Computed values

Within GAM, a (100)-oriented surface of AgSn5 (space group #65) (5.0 Å thick film) is found to have a work function of 4.29 eV.
A (110)-oriented surface of BiSn2Sr2 (space group #65) (13.1 Å thick film) was studied in v2-sregTM, where its work function equals 3.19 eV.
A (100)-oriented surface of Ag2BaGaGe (space group #129) (6.8 Å thick film) was studied in HSE06, where its work function equals 3.25 eV.
A S substitutional on P (site 2 of 4) in a sheet of P2Si (substituted fraction x = 1/32) was studied in N12 (remark: doubtful), where its work function equals 3.96 eV.
The (001) surface of VW5Mo6 (space group Immm) (19.9 Å film) was studied in BLYP, where its work function equals 3.85 eV.
Within HSE06, a (0001)-oriented surface of D024 Pt3Zr (space group #194) (11.5 Å thick film) is found to have a work function of 5.02 eV.
Within r2SCAN, a (0001) film of MnAu3 (about 9 Å thick, with Pd for the outermost Au) is found to have a work function of 4.71 eV.
Within PBEsol, a (110)-oriented surface of rutile MoO2 (space group #136) (13.9 Å thick film) is found to have a work function of 5.57 eV. In the lab, MoO2 (monoclinic distorted rutile, P21/c) shows a work function of 5.15 eV (VLEED).